ZrGa2-type TiAl2, -3% (100) biaxial strain, out-of-plane dimension fixed by HSE06 hybrid DFT => lowest zone-center optical phonon frequency (negative if imaginary) 235.2 1/cm
Ru3CoNi2 [Pmmm] by DFT (PBEsol) => atomic volume 11.9 Å³ per atom
Sc2InAlN4 [R3m, #160] by r2SCAN+rVV10 => formation enthalpy -1.43 eV/atom
Co4AgRuAl4 [P2/m, #10] by SevenNet-0 (machine-learned potential) => atomic volume 13.6 Å³ per atom
Cs4SiCN4 [C2/m, #12] by DFT (PBEsol) => atomic volume 25.5 Å³ per atom
alpha-quartz silicon(IV) oxide, +1.5% axial strain in the [0001] direction by PET-OMat-S+D3(BJ) (machine-learned potential) => E_strain 0.881 meV atom⁻¹, uniaxial stress (tension positive) 1.490 GPa
MgZnSn2As4 [I-4] by MS1 => atomic volume 26.7 Å³ per atom
ZrPt5Sb [P4/mmm, #123] by r2SCAN+SOC => atomic volume 17.7 Å³ per atom
SnSi3 [R3m] by DFT (PBEsol) => atomic volume 23.3 Å³ per atom
RbCsO [F-43m] by DFT-LDA => formation enthalpy -1.19 eV/atom
SrCaMgPAs [Cmc2_1, #36] by DFT-LDA => formation enthalpy -1.19 eV/atom
BaSrMgAs2 [Cm, #8] by r2SCAN meta-GGA (remark: doubtful) => electron effective mass 0.40 m₀
V6IrGa [Pm-3, #200] by DFT (PBEsol) => DOS within ~0.2 eV of E_F 0.951 states/eV per atom, G_Hill 103.3 GPa, Young's modulus (Voigt–Reuss–Hill average) 268.2 GPa, C11 389.2 GPa, C12 137.7 GPa, C44 90.51 GPa
YLuO2H2 [P-4m2, #115] by HSE06 hybrid DFT (remark: doubtful: it includes the strain energy of another functional's geometry) => formation enthalpy -2.39 eV/atom
V3Ir5 [Amm2, #38] by DFT-LDA (remark: doubtful: it includes the strain energy of another functional's geometry) => formation enthalpy -0.49 eV/atom
Mo2CoB2 [Immm, #71], +1% (001) biaxial strain by BEEF-vdW => DOS within ~0.2 eV of E_F 0.561 states/eV per atom, E_strain 3.740 meV atom⁻¹, average in-plane stress (σ_xx + σ_yy)/2 (tensile > 0) 5.889 GPa
NaAgLiRhH6 [F-43m, #216] by vdW-DF3-opt1 => formation enthalpy -0.23 eV/atom
zirconium trialuminide [R-3m, #166] by PET-OMAD-S (machine-learned potential) => atomic volume 16.9 Å³ per atom [observed: ZrAl3 (I4/mmm): volume 17.34 Å³/atom (diffraction)]
ZrSe5 [Cmcm], -2.4% uniaxial strain along [001] by PET-OMAD-S+D3(BJ) (machine-learned potential) => atomic volume 23.2 Å³ per atom
Fr2AgGaF6 [Fm-3m, #225] by r2SCAN+D3(BJ)-ATM => atomic volume 17.5 Å³ per atom
KBa2AsO5 [Immm, #71] by r2SCAN meta-GGA => atomic volume 16.1 Å³ per atom
ScAg2Ga [P4/mmm] by SCAN => atomic volume 18.2 Å³ per atom
ZnPtH6 [R-3, #148] by HSE06 hybrid DFT => formation enthalpy 0.06 eV/atom
CaIrPtSi2 [I-4m2, #119] by HSE12 => atomic volume 16.6 Å³ per atom
W10AgAu [C2/m, #12] by DFT (PBEsol) (remark: without LO-TO splitting) => ω_max(Γ) 220 1/cm
GaAlB3N5 [R3m, #160] by mBJ => electron effective mass 0.49 m₀
InGa4AlP6 [P3m1] by DFT (PBEsol) => lowest zone-center optical phonon frequency (negative if imaginary) 41.87 1/cm
vacancy-ordered double perovskite cesium hexabromostannate(IV) [Fm-3m, #225] by DFT (PBEsol) => atomic volume 35.1 Å³ per atom
ScGa2N3 [Cmc2_1, #36] by r2SCAN meta-GGA => formation enthalpy -1.03 eV/atom
HgP2 [P6_3/mmc, #194] by DFT-LDA => calculated smallest valence-to-conduction band gap at the same k-point 0.746 eV
Ti2VCu [P4_2/mmc, #131] by HSE06 hybrid DFT => DOS within ~0.4 eV of E_F 0.703 states/eV per atom
NaCl-type tin monophosphide by DFT-LDA (remark: doubtful) => DOS within ~0.4 eV of E_F 0.327 states/eV per atom